Simulation summary

With GGA-PBEsol, we obtain for Al4PtCoRu2 in P4/mmm an average volume per atom of 13.0 Å³/atom. Calculations on CsC8 in P6/mmm with GGA-PBEsol yield an average volume per atom of 14.1 Å³/atom. With GGA-PBEsol, we obtain for ordered Ta0.5Nb0.5N in Imm2 (-1.5% (001) biaxial strain) an average volume per atom of 10.4 Å³/atom. Experiment gives unstrained Tl2TeCl6 (Fm-3m) a volume of 28.68 Å³/atom (diffraction). Calculations on Tl2TeCl6 in Fm-3m (-0.75% biaxial strain in the (001) plane) with LDA yield an average volume per atom of 25.2 Å³/atom. Calculations on NbSiC2 in P3m1 (-2.4% uniaxial deformation along [0001]) with r²SCAN yield an average volume per atom of 12.1 Å³/atom. Calculations on GeSc2Te4 in I-4m2 with GGA-PBEsol yield an average volume per atom of 28.5 Å³/atom. With PBE+D3(BJ), we obtain for ordered MoS0.5Se1.5 in P-6m2 an average volume per atom of 19.1 Å³/atom. Calculations on In2Sb2PAs3 in Pmm2 with GGA-PBEsol yield an average volume per atom of 23.0 Å³/atom. With GGA-PBE, we obtain for ReCrSr2O6 in Fm-3m (remark: doubtful) an average volume per atom of 12.2 Å³/atom. Calculations on PbSiCTe in R3m with rVV10 yield an average volume per atom of 27.4 Å³/atom. With PET-MAD-S 1.6 (machine-learned potential), we obtain for FeB-type TiSi in Pnma (+0.8% biaxial strain in the (010) plane) an average volume per atom of 15.0 Å³/atom. In the lab, unstrained GeBi2Te4 (R-3m) shows a volume of 29.61 Å³/atom (diffraction). With LDA, we obtain for GeBi2Te4 in R-3m (-1% (0001) biaxial strain) an average volume per atom of 30.3 Å³/atom. With PET-MAD-S 1.6 (machine-learned potential), we obtain for AlY3O6 in R3 (-3.6% uniaxial deformation along [11-20]) an average volume per atom of 12.6 Å³/atom. Calculations on PtSSe in C2/m with PBE+D3(BJ) yield an average volume per atom of 18.5 Å³/atom. When Ga2La (P6/mmm) is measured, the volume is 23.72 Å³/atom (293 K, diffraction). Calculations on Ga2La in P6/mmm with GGA-PBEsol yield an average volume per atom of 23.1 Å³/atom. In the lab, PdSi (Pnma) shows a volume of 14.65 Å³/atom (diffraction). With GGA-PBEsol, we obtain for PdSi in P2_13 an average volume per atom of 14.0 Å³/atom.